Computed values

Formula  Space group  System  Theory  Remark  Result  expt.
orthorhombic Ge<sub>4</sub>SiSn  Imm2  (010) facet, 8.2 Å thick hydrogen-passivated film  DFT (PBE)  -  electron affinity χ 3.5 eV  -
trigonal AlAsIn<sub>2</sub>P<sub>2</sub>  P3m1  (11-20) facet, slab thickness = 6.2 Å  HSE06@PBE  -  ionization potential (IP) 5.7 eV  -
orthorhombic Ca<sub>2</sub>Cu<sub>3</sub>O<sub>5</sub>  Immm  -  RPBE  -  mean atomic volume 12 A^3/atom  -
rhombohedral Ge<sub>3</sub>N<sub>8</sub>Si<sub>2</sub>Sn  R3m  neutral V<sub>N</sub> defect (next to 3 Ge and 1 Sn), 28-atom supercell, referenced to the pure elements  PET-OMat-S (machine-learned potential)  -  ΔE<sub>f</sub> 0.9 eV  -
NiCdSn2  -  (10-10) film, about 7 Å thick (on the ordered crystal's own axes)  DFT (PBEsol)  -  density of electronic states g(E) within roughly 0.2 eV on either side of the Fermi level 0.576 states/eV per atom  -
Si2CGe  Pmn21  -  DFT (PBE)  -  density of electronic states g(E) within roughly 0.4 eV on either side of the Fermi level 0.045 states/eV per atom; arithmetic mean of the Voigt and Reuss shear moduli 84.19 GPa; Young's modulus (Voigt–Reuss–Hill average) 201.3 GPa  -
ordered Ga<sub>0.6</sub>Al<sub>0.4</sub>Sb  -  (11-20) film, ~9 Å thick ({110} of the parent cubic lattice), outermost Sb replaced by As  DFT (PBE)  -  electron affinity χ 4.1 eV  -
rhombohedral BInP<sub>2</sub>  R3m  (11-20) facet, slab thickness = 7.3 Å  DFT (PBE)  -  electron affinity χ 4.3 eV  -
monoclinic GeSi<sub>3</sub>TiV  C2  (100) facet, slab thickness = 4.2 Å  DFT (PBE)  -  mean distance to the closest neighbouring atom 2.515 Å; distance between the top and bottom atomic planes of the slab 2.752 Å; shortest interatomic distance d<sub>min</sub> 2.501 Å  -
ordered GaS<sub>0.5</sub>Se<sub>0.5</sub>  -  sheet  hybrid DFT (HSE06)  doubtful  electron affinity χ 3.5 eV  -
B<sub>4</sub>N<sub>3</sub>P  -  sheet  DFT (LDA)  -  electron affinity χ 2.8 eV  -
Ni2As  P-62m  -  PW91  -  mean atomic volume 13 A^3/atom  -
wurtzite GaSb  P63mc  (10-10) surface, 3.7 Å film  LAK  -  electron affinity χ 3.6 eV  GaSb (zinc blende, F-43m): electron affinity 4.06 eV
orthorhombic Mo<sub>2</sub>NbSe<sub>8</sub>W  Pmm2  -  r²SCAN+D3(BJ)  -  lattice parameter a 3.341 Å; b lattice parameter 12.90 Å; c-axis lattice parameter 5.790 Å  -
rhombohedral CIn<sub>2</sub>N  R-3m  (11-20) facet, slab thickness = 8.4 Å  PET-OMAD-S (machine-learned potential)  -  surface formation energy 1.3 J/m^2  -
orthorhombic Lu<sub>2</sub>N<sub>5</sub>Sc<sub>3</sub>  Immm  (010) facet, slab thickness = 4.6 Å  DFT (PBE)  -  surface formation energy 1.1 J/m^2  -
tetragonal Bi<sub>2</sub>O<sub>2</sub>Se  I4/mmm  neutral V<sub>Bi</sub> defect, 25-atom supercell, referenced to the pure elements  DFT (PBEsol)  doubtful  ΔE<sub>f</sub> 4.6 eV  -
NiFe  -  (101) film, about 10 Å thick ({111} on the underlying cubic axes)  DFT (PBEsol)  -  magnetic moment 1.7 μB per atom  -
Ru2RhAl3  P-3m1  -  DFT (PBE)  -  crystal density 7.911 g/cc; mean distance to the closest neighbouring atom 2.595 Å; lattice parameter a 4.244 Å; c-axis lattice parameter 5.195 Å; average nearest-neighbor distance around Ru (CN = 8) 2.597 Å; average nearest-neighbor distance around Rh (CN = 8) 2.601 Å  -
trigonal Ga<sub>4</sub>SSe<sub>2</sub>Te  P3m1  P<sub>S</sub> defect, 1/4 substitution  PBE+D3  doubtful  cell spin magnetic moment 0.175 μ_B; largest local magnetic moment (spin contribution) 0.041 μ_B  -
Ga3PAsSb  P3m1  -  PET-MAD-S 1.6+D3(BJ) (machine-learned potential)  without LO-TO splitting  maximum zone-center phonon frequency (no LO-TO splitting) 348 1/cm  -
monoclinic Ge<sub>2</sub>N<sub>2</sub>O  Cm  neutral V<sub>N</sub> defect, 30 atoms/cell  DFT (PBEsol)  -  calculated largest energy gap near the Fermi level 1.264 eV; calculated ε(lowest unoccupied) − ε(highest occupied) 0.144 eV  -
tetragonal B<sub>2</sub>NP  P-4m2  -  DFT (r2SCAN)  -  lattice parameter a 2.902 Å; c-axis lattice parameter 4.136 Å  -
orthorhombic CoFe<sub>2</sub>  Cmmm  (010) facet, slab thickness = 17.6 Å  MEAM (force field)  -  surface formation energy 2.4 J/m^2  -
cubic Ca<sub>2</sub>Si  Fm-3m  (111) facet, slab thickness = 4.1 Å  DFT (PBEsol)  doubtful: it includes the strain energy of another functional's geometry  surface formation energy 0.5 J/m^2  -
orthorhombic Al<sub>2</sub>AsGa<sub>3</sub>Sb<sub>4</sub>  Imm2  (100) facet, slab thickness = 8.6 Å  PET-OMAD-S (machine-learned potential)  -  surface formation energy 0.6 J/m^2  -
Al2TeSe  R3m  neutral Te-on-Se antisite, 28-atom cell  HSE06@PBE  -  calculated largest energy gap near the Fermi level 1.307 eV; calculated ε(lowest unoccupied) − ε(highest occupied) 1.307 eV  -
CrB  Cmcm  W substituting for Cr, 1 in 12  DFT (r2SCAN)  -  substitution energy E<sub>sub</sub> 0.3 eV  -
tetragonal InN<sub>4</sub>Sc<sub>2</sub>Y  I-4m2  neutral Sc<sub>In</sub> defect, 32-atom supercell, referenced to the pure elements  DFT (PBE)  -  ΔE<sub>f</sub> -4.5 eV  -
monoclinic ordered GaP<sub>0.4</sub>As<sub>0.6</sub>  Cm  -  DFT (PBE)  -  calculated largest energy gap near the Fermi level 0.593 eV; calculated ε(lowest unoccupied) − ε(highest occupied) 0.593 eV  GaP0.4As0.6 (alloy, F-43m): band gap 1.91 eV (300 K)
rhombohedral O<sub>3</sub>RuTi  R3c  -  LAK  doubtful: it includes the strain energy of another functional's geometry  formation energy -2.3 eV per atom  -
WC-type CTa  -  -  DFT (PBEsol)  -  elastic modulus C<sub>33</sub> 790.0 GPa; elastic modulus C<sub>44</sub> 88.22 GPa  -